Computed values

DFT (PBEsol) predicts that AuZn4Al5 (space group Cm) (with the lattice vectors of AuCu4Al5) has a calculated VBM–CBM gap of 0.00 eV.

r2SCAN meta-GGA gives HfPtS4 (space group C2/m) an electron effective mass m* of 0.40 m₀.

DFT (PBEsol) predicts that GeBi2Te4 (space group I-4m2) has a length of lattice vector a of 6.125 Å, a unit-cell edge length c of 12.03 Å, a ρ_calc of 7.364 g/cm3 and a mean NN distance of 2.997 Å. As measured, GeBi2Te4 (hexagonal, R-3m) has a density of 7.54 g/cm³.

DFT (PBEsol) gives GeSiO4 (space group P6_3) ([0001] axis strained uniaxially by -1.5%) a calculated VBM–CBM gap of 4.38 eV.

MACE-MPA-0 (machine-learned potential) predicts that CrB-type CuZr has an atomic volume of 17.8 A^3/atom.

PET-OMAD-S (machine-learned potential) gives Ga3B2As4Sb (space group R3m) (+2% biaxial strain in the (0001) plane, other dimensions held) an E_strained − E_unstrained of 7.742 meV atom⁻¹ and a mean in-plane stress σ_∥ (positive = tensile) of 3.036 GPa.

r2SCAN+SOC predicts that C15 TaV2 (space group Fd-3m) has an atomic volume of 14.9 A^3/atom. When it is measured, the volume is 15.29 Å³/atom (diffraction).

SevenNet-0 (machine-learned potential) gives Co2Pt2PdNi (space group C2/m) a polycrystalline shear modulus in the Voigt-Reuss-Hill approximation of 69.16 GPa and a Young's modulus (Voigt–Reuss–Hill average) of 187.1 GPa.